Q: What does DFT-HSE06 give for half-Heusler titanium cobalt antimonide?
A: The calculated direct band gap is 2.39 eV and the calculated band-gap energy (incl. SOC) is 1.39 eV.

Experimentally, Fe2Sr2O5 (Ima2) has a band gap of 2.0 eV (film, optical transmission edge).
Task: estimate the DFT-HSE06 result for Fe$_{2}$Sr$_{2}$O$_{5}$ (Fmmm, No. 69).
Answer: calculated direct band gap 3.32 eV, ρ 4.97 g/cc and energy relative to the most stable decomposition products 26 meV per atom

Q: What does DFT-HSE06 give for LaAsS$_{3}$ (Pna2$_{1}$, No. 33)?
A: The calculated direct band gap is 1.84 eV.

Q: What does DFT-HSE06 give for BeCu$_{2}$SiTe$_{4}$ (I$\bar{4}$2m, No. 121)?
A: The calculated direct band gap is 1.06 eV and the calculated band-gap energy (incl. SOC) is 0.60 eV.

Task: estimate the DFT-HSE06 result for Na4GeO4 (P-1).
Answer: calculated direct band gap 4.75 eV and calculated band-gap energy (incl. SOC) 4.66 eV

Q: What does DFT-HSE06 give for PmTl$_{3}$Se$_{3}$ (P2$_{1}$/m, No. 11) (remark: 4f levels left out)?
A: The calculated direct band gap is 1.93 eV and the calculated band-gap energy (incl. SOC) is 1.34 eV.

Task: estimate the DFT-HSE06 result for MgSeO$_{4}$ (magnesium selenate) (Pnma, No. 62).
Answer: calculated direct band gap 5.72 eV

Q: What does DFT-HSE06 give for GaLiSi$_{2}$O$_{6}$ clinopyroxene (C2/c, No. 15)?
A: The calculated direct band gap is 6.67 eV.

Task: estimate the DFT-HSE06 result for ZrSi$_{2}$O$_{6}$ (C2/c, No. 15).
Answer: calculated direct band gap 6.96 eV, ρ 3.49 g/cc and energy relative to the most stable decomposition products 48 meV per atom

Q: What does DFT-HSE06 give for LiNbO3-type magnesium metastannate?
A: The calculated direct band gap is 4.26 eV.

Task: estimate the r²SCAN+D4 result for HgC$_{4}$H$_{10}$S$_{2}$ (C2/c, No. 15).
Answer: calculated direct band gap 3.26 eV

Q: What does DFT-HSE06 give for ZnAg$_{2}$SiTe$_{4}$ (I$\bar{4}$, No. 82)?
A: The calculated direct band gap is 1.52 eV and the calculated band-gap energy (incl. SOC) is 1.30 eV.